Relaxed structures from a DFT study of Cd on Ga's site in Ga2O3 (C2/m); octahedral Ga site

They can include metastable forms, forms that only their symmetry keeps from distorting, and reference structures, such as a clean host or a free molecule. Many lattices were held, and may come from another functional.

A supercell with the defect (1 Cd, 35 Ga and 54 O atoms, charge -1), relaxed in r2SCAN:
90
Lattice="0 9.1397 0 7.5287 4.5699 -5.651 -10.8849 0 -5.6579" pbc="T T T"
O -3.665 6.103 -9.915
O -3.655 9.138 -9.912
O -3.665 12.174 -9.915
Ga -2.674 4.569 -9.663
Ga -2.645 7.617 -9.636
Ga -2.645 10.661 -9.636
O -5.923 4.57 -9.088
O -5.925 7.613 -9.096
O 0.248 9.14 -9.113
O -5.923 10.667 -9.096
O 0.068 6.334 -8.985
O 0.071 11.946 -8.985
O -2.172 4.568 -7.885
O -2.237 7.636 -7.85
O -2.238 10.641 -7.85
Ga -5.45 4.57 -7.309
Ga 0.704 6.128 -7.307
Ga -5.454 7.594 -7.317
Ga 0.704 9.139 -7.343
Ga -5.454 10.685 -7.317
Ga 0.705 12.151 -7.307
O 1.693 4.57 -7.096
O -4.434 3.058 -7.034
O -4.434 6.081 -7.034
O 1.722 7.636 -6.989
O -4.498 9.14 -6.994
O 1.723 10.643 -6.988
Ga -8.696 1.525 -6.709
Ga -2.523 3.048 -6.722
Ga -8.712 4.568 -6.699
Ga 3.606 4.569 -6.701
Ga -2.524 6.09 -6.722
Ga -8.695 7.611 -6.709
Ga 3.618 7.628 -6.677
Ga -2.569 9.138 -6.684
Ga 3.618 10.65 -6.676
O -6.821 1.693 -6.088
O -6.82 7.445 -6.088
O -0.634 3.052 -6.004
O -6.791 4.569 -6.014
O 5.498 4.569 -5.991
O -0.634 6.085 -6.004
O 5.494 7.621 -5.986
O -0.635 9.139 -6.029
O 5.495 10.657 -5.987
O -9.014 9.14 -5.424
O -8.888 3.073 -5.323
O -2.703 4.569 -5.31
O -8.887 6.065 -5.323
O 3.428 6.082 -5.286
O -2.667 7.593 -5.314
O 3.448 9.139 -5.28
O -2.667 10.684 -5.314
O 3.428 12.197 -5.286
Ga -6.951 3.061 -4.625
Ga -0.826 4.569 -4.618
Ga -6.95 6.079 -4.625
Ga 5.319 6.092 -4.592
Ga -0.8 7.617 -4.625
Ga 5.335 9.14 -4.581
Ga -0.8 10.662 -4.625
Ga 5.32 12.187 -4.592
Cd -6.929 9.14 -4.517
O -5.01 3.03 -4.255
O 1.085 4.569 -4.321
O -5.009 6.105 -4.255
O 1.099 7.62 -4.281
O 1.099 10.657 -4.281
O -4.805 9.137 -4.202
Ga 2.079 3.052 -3.992
Ga -4.035 4.568 -3.984
Ga 2.079 6.086 -3.992
Ga 2.102 9.139 -3.985
Ga -3.941 1.551 -3.95
Ga -3.94 7.584 -3.949
O -1.188 3.046 -3.459
O -1.189 6.094 -3.459
O -1.182 9.14 -3.46
O -3.507 1.546 -2.162
O 2.509 3.063 -2.222
O -3.539 4.568 -2.205
O 2.509 6.073 -2.222
O -3.506 7.591 -2.162
O 2.584 9.138 -2.222
Ga -0.73 3.047 -1.678
Ga -0.73 6.091 -1.678
Ga -0.71 9.139 -1.674
O 0.269 1.533 -1.421
O 0.257 4.57 -1.396
O 0.269 7.606 -1.421

A supercell with the defect (1 Cd, 63 Ga and 96 O atoms, charge -1), relaxed in r2SCAN:
160
Lattice="0 -12.1863 0 10.8849 0 5.6579 -2.7817 -6.0931 11.3065" pbc="T T T"
O -0.307 -10.648 1.396
O -0.295 -7.614 1.392
O -0.295 -4.572 1.392
O -0.307 -1.539 1.396
Ga 0.68 -12.186 1.649
Ga 0.717 -9.137 1.674
Ga 0.707 -6.093 1.668
Ga 0.717 -3.049 1.674
O 3.59 -7.577 2.203
O 3.59 -4.609 2.203
O 3.425 -10.409 2.333
O 3.425 -1.777 2.333
O 1.17 -12.186 3.433
O 1.17 -6.093 3.448
O 1.124 -9.125 3.464
O 1.124 -3.061 3.464
Ga 4.049 -10.624 4.016
Ga 4.053 -7.615 3.976
Ga 4.053 -4.571 3.976
Ga 4.049 -1.562 4.016
O 5.033 -12.186 4.225
O 5.069 -9.115 4.329
O 5.053 -6.093 4.285
O 5.068 -3.07 4.329
Ga 0.825 -13.708 4.599
Ga 6.958 -12.186 4.603
Ga 0.825 -10.664 4.599
Ga 6.969 -9.125 4.631
Ga 0.814 -7.611 4.612
Ga 6.958 -6.093 4.617
Ga 0.814 -4.575 4.612
Ga 6.968 -3.061 4.631
O 2.706 -13.709 5.324
O 8.855 -12.186 5.311
O 2.706 -10.663 5.324
O 8.853 -9.128 5.316
O 2.713 -7.619 5.289
O 8.844 -6.093 5.309
O 2.713 -4.567 5.29
O 8.852 -3.058 5.316
O 0.648 -12.186 6.01
O 6.788 -10.671 6.022
O 0.648 -9.138 6.017
O 6.795 -7.611 6.025
O 0.655 -6.093 6.009
O 6.795 -4.575 6.025
O 0.648 -3.048 6.017
O 6.787 -1.515 6.022
Ga 2.534 -12.187 6.715
Ga 8.679 -10.662 6.708
Ga 2.537 -9.142 6.707
Ga 8.688 -7.615 6.713
Ga 2.55 -6.093 6.695
Ga 8.688 -4.572 6.713
Ga 2.537 -3.045 6.707
Ga 8.679 -1.525 6.708
O -1.693 -13.703 7.016
O 4.454 -12.186 7.023
O -1.693 -10.67 7.015
O 4.452 -9.144 7.045
O -1.681 -7.612 7.018
O 4.458 -6.093 7.028
O -1.681 -4.575 7.018
O 4.453 -3.043 7.045
Ga -0.7 -15.227 7.312
Ga 5.451 -13.707 7.328
Ga -0.692 -12.187 7.319
Ga 5.451 -10.665 7.328
Ga -0.699 -9.146 7.312
Ga 5.449 -7.618 7.323
Ga -0.678 -6.093 7.322
Ga 5.448 -4.568 7.323
O 2.181 -13.709 7.875
O 8.324 -12.187 7.869
O 2.181 -10.664 7.875
O 8.313 -9.138 7.87
O 2.201 -7.616 7.854
O 8.32 -6.093 7.868
O 2.201 -4.571 7.854
O 8.313 -3.048 7.87
O -0.262 -15.214 9.083
O 5.933 -13.704 9.099
O -0.236 -12.186 9.096
O 5.933 -10.668 9.099
O -0.261 -9.159 9.083
O 5.919 -7.609 9.097
O -0.187 -6.093 9.084
O 5.919 -4.577 9.097
Ga 8.795 -12.186 9.644
Ga 8.81 -9.143 9.638
Ga 2.648 -7.634 9.642
Ga 8.787 -6.093 9.642
Ga 2.647 -4.552 9.642
Ga 8.809 -3.044 9.638
Ga 2.658 -13.711 9.651
Ga 2.658 -10.661 9.651
O 3.673 -15.224 9.921
O 9.794 -13.704 9.938
O 3.661 -12.186 9.92
O 9.795 -10.669 9.938
O 3.673 -9.148 9.921
O 9.784 -7.61 9.941
O 3.627 -6.093 9.941
O 9.784 -4.576 9.941
Ga -0.583 -16.753 10.257
Ga 5.578 -15.232 10.254
Ga -0.595 -13.708 10.26
Ga 5.565 -12.186 10.263
Ga -0.595 -10.665 10.26
Ga 5.578 -9.141 10.254
Ga -0.583 -7.62 10.256
Ga 5.547 -6.093 10.268
O 1.29 -16.581 10.88
O 7.472 -15.222 10.944
O 1.319 -13.681 10.949
O 7.456 -12.186 10.948
O 1.318 -10.692 10.949
O 7.472 -9.151 10.944
O 1.29 -7.792 10.879
O 7.455 -6.093 10.949
O -0.908 -6.093 11.544
O -0.772 -15.193 11.646
O -0.772 -9.18 11.646
O 5.434 -7.645 11.644
O 5.434 -4.542 11.644
O 5.401 -13.706 11.66
O -0.756 -12.186 11.653
O 5.401 -10.667 11.66
Ga 1.15 -15.205 12.349
Ga 7.286 -13.708 12.346
Ga 1.162 -12.186 12.335
Ga 7.286 -10.665 12.346
Ga 1.15 -9.168 12.349
Ga 7.303 -7.616 12.344
Ga 7.303 -4.57 12.344
Cd 1.166 -6.093 12.463
O 3.087 -15.239 12.708
O 3.084 -12.186 12.681
O 3.087 -9.134 12.708
O 3.296 -6.094 12.742
Ga 4.153 -16.724 13.008
Ga 4.071 -13.708 12.983
Ga 4.072 -10.664 12.983
Ga 4.153 -7.649 13.008
O 6.92 -15.231 13.503
O 6.918 -12.186 13.506
O 6.92 -9.142 13.503
O 6.921 -6.093 13.507
O 4.58 -16.73 14.798
O 4.551 -13.702 14.761
O 4.551 -10.67 14.761
O 4.58 -7.642 14.798
Ga 7.386 -15.227 15.286
Ga 7.379 -12.186 15.286
Ga 7.385 -9.145 15.286
Ga 7.401 -6.093 15.292
O 8.382 -16.744 15.545
O 8.381 -7.629 15.544
O 8.374 -13.702 15.574
O 8.374 -10.67 15.574

A supercell with the defect (1 Cd, 35 Ga and 54 O atoms, charge -1), relaxed in HSE06:
90
Lattice="0 9.1259 0 7.529 4.563 -5.6313 -10.8985 0 -5.6559" pbc="T T T"
O -3.676 6.095 -9.902
O -3.667 9.125 -9.899
O -3.676 12.156 -9.903
Ga -2.696 4.563 -9.651
Ga -2.666 7.607 -9.623
Ga -2.666 10.645 -9.623
O -5.915 4.563 -9.069
O -5.917 7.601 -9.078
O 0.268 9.126 -9.088
O -5.915 10.651 -9.078
O 0.094 6.322 -8.96
O 0.096 11.931 -8.96
O -2.199 4.563 -7.877
O -2.261 7.624 -7.841
O -2.261 10.627 -7.842
Ga -5.451 4.563 -7.292
Ga 0.71 6.12 -7.284
Ga -5.457 7.583 -7.302
Ga 0.712 9.126 -7.321
Ga -5.457 10.67 -7.302
Ga 0.71 12.133 -7.283
O 1.687 4.564 -7.069
O -4.443 3.054 -7.02
O -4.444 6.073 -7.02
O 1.72 7.625 -6.965
O -4.509 9.126 -6.981
O 1.72 10.628 -6.964
Ga -8.708 1.524 -6.705
Ga -2.53 3.044 -6.714
Ga -8.723 4.563 -6.692
Ga 3.603 4.563 -6.685
Ga -2.53 6.081 -6.713
Ga -8.708 7.602 -6.705
Ga 3.616 7.617 -6.663
Ga -2.573 9.126 -6.678
Ga 3.616 10.634 -6.663
O -6.832 1.694 -6.091
O -6.831 7.433 -6.091
O -0.639 3.048 -6
O -6.799 4.563 -6.014
O 5.496 4.563 -5.982
O -0.639 6.077 -5.999
O 5.492 7.61 -5.978
O -0.638 9.126 -6.027
O 5.492 10.642 -5.979
O -9.024 9.127 -5.414
O -8.896 3.07 -5.309
O -2.704 4.563 -5.294
O -8.896 6.056 -5.309
O 3.429 6.073 -5.261
O -2.667 7.583 -5.297
O 3.448 9.126 -5.257
O -2.667 10.667 -5.296
O 3.429 12.179 -5.261
Ga -6.955 3.056 -4.616
Ga -0.827 4.563 -4.605
Ga -6.955 6.07 -4.616
Ga 5.32 6.083 -4.574
Ga -0.802 7.606 -4.612
Ga 5.335 9.126 -4.563
Ga -0.802 10.646 -4.612
Ga 5.32 12.169 -4.574
Cd -6.937 9.127 -4.519
O -5.007 3.027 -4.257
O 1.086 4.563 -4.311
O -5.007 6.096 -4.257
O 1.099 7.608 -4.273
O 1.099 10.643 -4.273
O -4.811 9.124 -4.201
Ga -3.954 1.547 -3.95
Ga 2.072 3.048 -3.984
Ga -4.044 4.562 -3.984
Ga 2.072 6.077 -3.984
Ga -3.953 7.575 -3.95
Ga 2.092 9.125 -3.979
O -1.171 3.042 -3.448
O -1.172 6.084 -3.448
O -1.164 9.126 -3.45
O -3.53 1.543 -2.166
O 2.491 3.06 -2.218
O -3.56 4.562 -2.209
O 2.491 6.065 -2.218
O -3.53 7.581 -2.165
O 2.565 9.125 -2.22
Ga -0.721 3.044 -1.671
Ga -0.721 6.083 -1.671
Ga -0.703 9.126 -1.667
O 0.267 1.531 -1.411
O 0.255 4.564 -1.386
O 0.267 7.596 -1.411

A supercell with the defect (1 Cd, 35 Ga and 54 O atoms, charge -1), relaxed in PBEsol:
90
Lattice="0 9.148 0 7.5225 4.574 -5.6366 -10.8866 0 -5.6577" pbc="T T T"
O -3.669 6.11 -9.9
O -3.659 9.147 -9.899
O -3.669 12.185 -9.901
Ga -2.683 4.574 -9.651
Ga -2.653 7.624 -9.624
Ga -2.654 10.671 -9.624
O -5.933 4.575 -9.077
O -5.936 7.62 -9.086
O 0.238 9.149 -9.097
O -5.934 10.678 -9.086
O 0.051 6.337 -8.972
O 0.056 11.962 -8.971
O -2.168 4.573 -7.877
O -2.234 7.643 -7.841
O -2.234 10.651 -7.841
Ga -5.447 4.575 -7.301
Ga 0.704 6.134 -7.299
Ga -5.454 7.603 -7.31
Ga 0.707 9.149 -7.33
Ga -5.454 10.695 -7.31
Ga 0.705 12.164 -7.298
O 1.689 4.575 -7.087
O -4.437 3.061 -7.026
O -4.437 6.089 -7.027
O 1.719 7.642 -6.978
O -4.501 9.149 -6.989
O 1.72 10.655 -6.977
Ga -8.695 1.527 -6.709
Ga -2.524 3.051 -6.718
Ga -8.71 4.574 -6.699
Ga 3.603 4.573 -6.692
Ga -2.525 6.096 -6.718
Ga -8.694 7.62 -6.708
Ga 3.616 7.634 -6.669
Ga -2.571 9.147 -6.68
Ga 3.616 10.66 -6.668
O -6.821 1.692 -6.081
O -6.82 7.456 -6.08
O -0.634 3.055 -5.995
O -6.789 4.574 -6.009
O 5.496 4.574 -5.976
O -0.634 6.091 -5.995
O 5.492 7.629 -5.972
O -0.635 9.147 -6.02
O 5.492 10.667 -5.973
O -9.014 9.149 -5.424
O -8.887 3.077 -5.322
O -2.705 4.574 -5.306
O -8.887 6.073 -5.321
O 3.425 6.088 -5.277
O -2.669 7.602 -5.309
O 3.444 9.148 -5.271
O -2.669 10.694 -5.308
O 3.424 12.209 -5.277
Ga -6.949 3.063 -4.618
Ga -0.827 4.574 -4.608
Ga -6.949 6.087 -4.617
Ga 5.316 6.098 -4.577
Ga -0.801 7.625 -4.615
Ga 5.332 9.148 -4.566
Ga -0.801 10.672 -4.614
Ga 5.317 12.199 -4.577
Cd -6.934 9.149 -4.512
O 1.085 4.573 -4.314
O 1.098 7.627 -4.272
O 1.099 10.667 -4.272
O -5.007 3.032 -4.249
O -5.007 6.111 -4.249
O -4.812 9.145 -4.202
Ga 2.074 3.055 -3.985
Ga -4.037 4.572 -3.981
Ga 2.075 6.092 -3.984
Ga 2.098 9.147 -3.976
Ga -3.945 1.55 -3.947
Ga -3.945 7.593 -3.947
O -1.196 3.05 -3.454
O -1.197 6.101 -3.454
O -1.188 9.149 -3.455
O -3.496 1.545 -2.163
O 2.517 3.067 -2.218
O -3.529 4.572 -2.206
O 2.517 6.08 -2.218
O -3.496 7.599 -2.163
O 2.593 9.147 -2.217
Ga -0.725 3.052 -1.677
Ga -0.725 6.098 -1.677
Ga -0.705 9.149 -1.672
O 0.271 1.536 -1.42
O 0.259 4.575 -1.396
O 0.271 7.614 -1.42
